First-principles data

In experiments on AgCl (Fm-3m), the band gap is 3.0 eV. When AgCl [P63mc, No. 186] is calculated with HSEsol, the calculated bandgap energy is 2.5 eV.
We ran PBE on LuLaRu6Si4 [P6/mmm] (at 1.5 GPa) and found that its calculated bandgap energy is 0.0 eV.
We ran PBE on PtNiAlAs [Pmn21] and found that its volume is 15 Å³ per atom.
We ran PBE on Pb2BiPS6 [C2/m] and found that its calculated bandgap energy is 0.0 eV.
When corundum-type In2S3 (under biaxial strain of -1.5% in the (11-20) plane) is calculated with PET-OMat-S (machine-learned potential), the E_strained − E_unstrained is 3.360 meV per atom and the avg. in-plane stress (+ = tension) is -1.593 GPa.
When Ca2NF [P-3m1, No. 164] is calculated with PBEsol, the ΔH_f is -2.0 eV per atom.
When In2SeS [Pmn21] is calculated with PBEsol+D3(BJ) (remark: doubtful: it relaxed to a cell whose proportions differ from the given one's by over 8%), the ΔH_f is -0.6 eV per atom.
When Pb2Sn4S3Se3 [P2/m, No. 10] is calculated with MACE-MPA-0 (machine-learned potential) (remark: without LO-TO splitting), the highest-frequency Γ mode without LO–TO splitting is 203 cm⁻¹.
We ran rev-vdW-DF2 on PbSn2O3 [P4/nmm] (+0.75% uniaxial strain along [001]) and found that its lattice parameter along the a axis is 3.896 Å, its c-axis length is 14.98 Å, its calculated density is 7.194 g/cm^3, its average nearest-neighbour interatomic distance is 2.267 Å, its shortest O–X distance (X in the first shell) is 2.257 Å and its longest O–neighbour distance in the first coordination sphere is 2.314 Å.
As measured, Cs6OCl4 (R-3c) has a = 13.247, c = 16.58 Å (diffraction). When Cs6OCl4 [R-3c, No. 167] is calculated with PBE, the lattice parameter along the a axis is 13.56 Å, the c-axis length is 16.92 Å, the calculated density is 3.535 g/cm^3, the average nearest-neighbour interatomic distance is 3.126 Å, the shortest Cs–X distance (X in the first shell) is 2.873 Å and the longest Cs–neighbour distance in the first coordination sphere is 2.873 Å.
We ran PBEsol on Au2CuIn3 [P-3m1] and found that its mean density of states in a window of roughly ±0.4 eV centred on E_F is 0.417 states/eV per atom.
When FeCoNi [Imm2, No. 44] (under biaxial strain of +3% in the (001) plane) is calculated with MEAM (force field), the E_strained − E_unstrained is 19.05 meV per atom and the avg. in-plane stress (+ = tension) is 8.737 GPa.